First-principles data

At the DFT (r2SCAN) level, a slab cut parallel to the (001) plane of PtN$_{2}$ (thickness ≈ 12 Å, As substituted for the outermost N) shows an ionization energy of 4.6 eV. At the DFT (r2SCAN) level, a neutral V$_\text{Rh}$ center (site 1 of 3) in La$_{2}$ZrRh$_{4}$Sb$_{3}$ (P$\bar{4}$m2) (30-atom supercell) shows a mean outward shift of the defect site's first shell of neighbours of -0.157 Å and a largest shift of a host atom of 0.162 Å. At the DFT (r2SCAN) level, an Ir$_\text{Y}$ center in B1 YN (substitution level 1/16) shows a lattice constant a of 4.851 Å, a mean distance from the doped site to its 6 nearest neighbours of 2.388 Å and a change in volume per atom of -2.752 %. At the HISS level, the (10$\bar{1}$0) surface plane of HfZr$_{2}$Ru$_{3}$ (P$\bar{3}$m1) (thickness t = 7.9 Å) shows a density of states within about 0.2 eV of the Fermi level of 0.450 states/eV per atom. According to HISS, the (100) surface plane of VO (P4/nmm) (thickness t = 4.2 Å) has a density of states within about 0.2 eV of the Fermi level of 0.166 states/eV per atom. According to PBEsol+SOC, the (110) surface plane of VMnRuCo (F$\bar{4}$3m) (thickness t = 4.1 Å) (remark: doubtful) has a density of states within about 0.2 eV of the Fermi level of 1.356 states/eV per atom, a largest spin moment on one atom of 3.613 μB and a largest orbital moment on one atom, in size of 0.051 μB. According to DFT-PBEsol, Cu$_{2}$Ga$_{2}$TeS$_{3}$ (C2) has a volume of 20 Å³/atom. According to HSE06+D3(BJ), V substituting for W (next to 2 S and 4 Se) in TaW3S5Se3 (Pm) (1 in 6) has a density of states within about 0.4 eV of the Fermi level of 0.167 states/eV per atom. According to MACE-MPA-0 (machine-learned potential), a neutral Zn$_\text{Mg}$ center (site 1 of 2) in Mg$_{2}$Zn$_{4}$SSe$_{5}$ (P3m1) (48-atom simulation cell, with respect to the elemental phases) has a defect formation energy of 1.1 eV. At the DFT-PBEsol level, a slab cut parallel to the (111) plane of VRu$_{3}$ (thickness ≈ 9 Å, Zn substituted for the outermost Ru) shows a work function of 4.8 eV. According to DFT-PBEsol, a Pb$_\text{V}$ center in Cr3Si-type V$_{3}$Pt (substitution level 1/24) has a density of states within about 0.4 eV of the Fermi level of 1.147 states/eV per atom. According to r2SCAN+SOC, Rh$_{2}$Pd (P$\bar{3}$m1) has a density of states within about 0.4 eV of the Fermi level of 1.524 states/eV per atom. According to vdW-DF-cx, a neutral La$_\text{i}$ center in La$_{6}$IrP$_{2}$Se$_{3}$ (P$\bar{1}$) (36-atom simulation cell, with respect to the elemental phases) (remark: doubtful: it includes the strain energy of another functional's geometry) has a defect formation energy of 3.0 eV. At the hybrid DFT (HSE06) level, the (100) surface plane of TiVO$_{4}$ (Pmma) (thickness t = 3.8 Å) shows a net moment of 0.2 μB/atom. According to DFT (r2SCAN), the (110) surface plane of Zr$_{5}$Rh$_{4}$Cu (P4/mmm) (thickness t = 7.0 Å) has a mean distance to the nearest neighbour of 2.736 Å, a distance between the film's outermost nuclei of 4.782 Å and a shortest distance between two atoms of 2.644 Å. At the r2SCAN+SOC level, the (110) surface plane of TaV$_{5}$W$_{4}$ (P4/mmm) (thickness t = 8.7 Å) shows a density of states within about 0.2 eV of the Fermi level of 0.958 states/eV per atom. At the DFT (r2SCAN) level, Ba$_{2}$GeO$_{2}$Te$_{2}$ (P2$_{1}$/m) (remark: doubtful: it includes the strain energy of another functional's geometry) shows an energy of formation of -1.9 eV/atom. At the DFT (r2SCAN) level, Ag substituting for Ru in Mn4RuCo3 (Pmmm) (1 in 4) shows a density of states within about 0.4 eV of the Fermi level of 0.794 states/eV per atom, a spin polarisation near the Fermi level of 57.62 %, a net spin moment of the cell of 64.04 μB and a largest spin moment on one atom of 3.262 μB. According to hybrid DFT (HSE06), a neutral v$_\text{V}$ center in V$_{3}$CoGaSe$_{8}$ (R3m) (26-atom supercell) has a net spin moment of the cell of 5.008 μB and a largest spin moment on one atom of 1.673 μB. At the DFT (r2SCAN) level, a Pd$_\text{Ni}$ center in CoFeNiO$_{4}$ (Imma) (substitution level 1/4) (remark: doubtful: the cells may be in different spin or electronic states, so their differences needn't come from the stated change) shows a net spin moment of the cell of 24 μB. At the HSE03 level, Ta15PbW16 (I4mm) shows a density of states within about 0.4 eV of the Fermi level of 0.608 states/eV per atom. When undoped Li2O (Fm-3m) is measured, the optical gap is 6.6 eV (optical absorption). At the DFT (r2SCAN) level, an Au$_\text{Li}$ center (4-fold site) in Li$_{2}$O (Pnma) (substitution level 1/32) shows a calculated widest gap near the Fermi level of 4.793 eV and a calculated gap between filled and empty levels of 4.793 eV. According to hybrid DFT (HSE06), a B$_\text{C}$ center (site 6 of 6) in ordered Ge$_{1.5}$Si$_{2.5}$C$_{3}$ (P1) (substitution level 1/12) has a density of states within about 0.4 eV of the Fermi level of 0.019 states/eV per atom. According to MS-B86bl, a Li$_\text{Zn}$ center (site 2 of 5) in CaYZn$_{10}$ (Pmmm) (substitution level 1/20) has a density of states within about 0.4 eV of the Fermi level of 0.319 states/eV per atom. According to DFT (r2SCAN), the (110) surface of FeCoGaSi (F-43m) (7.9 Å film) (remark: doubtful: the cells may be in different spin or electronic states, so their differences needn't come from the stated change) has a density of states within about 0.2 eV of the Fermi level of 0.509 states/eV per atom. At the hybrid DFT (HSE06) level, a C$_\text{N}$ center (site 4 of 5) in In$_{3}$Ga$_{3}$N$_{5}$As (Cm) (substitution level 1/15) shows a density of states within about 0.4 eV of the Fermi level of 0.030 states/eV per atom. According to DFT-PBEsol, the (10$\bar{1}$0) surface plane of Li$_{3}$CeSb$_{2}$ (P$\bar{3}$m1) (thickness t = 3.9 Å) has a largest spin moment on one atom of 0.710 μB. At the DFT-PBEsol level, the (10$\bar{1}$0) surface plane of Sc$_{2}$S (P6$_{3}$/mmc) (thickness t = 14.8 Å) shows a work function of 3.0 eV. At the CHGNet 0.3.0 (machine-learned potential) level, Nb$_{2}$MoWO$_{10}$ (P$\bar{4}$m2) shows a shear modulus (Hill average) of 7.96 GPa, a Young's modulus (Hill average) of 22.53 GPa, a highest zone-centre vibration of the computed cell of 942.5 cm⁻¹, an energy of mixing from NbMoO5 and NbWO5 in the P4/nmm structure of -3.790 meV/atom and a Poisson's ratio (Hill average) of 0.416. According to HSEsol, Hf$_{3}$Mo$_{2}$Pd (Cmmm) has a density of states within about 0.4 eV of the Fermi level of 0.799 states/eV per atom. According to Stillinger-Weber (force field), the (100) surface of Hg2ZnS3 (Cmc21) (12.1 Å film) has a surface energy of 0.7 J/m2. At the mTASK level, a two-dimensional structure of In$_{2}$Ga$_{4}$Te$_{5}$Se (Cm) (1 monolayer) (remark: doubtful) shows an electron affinity of 2.9 eV.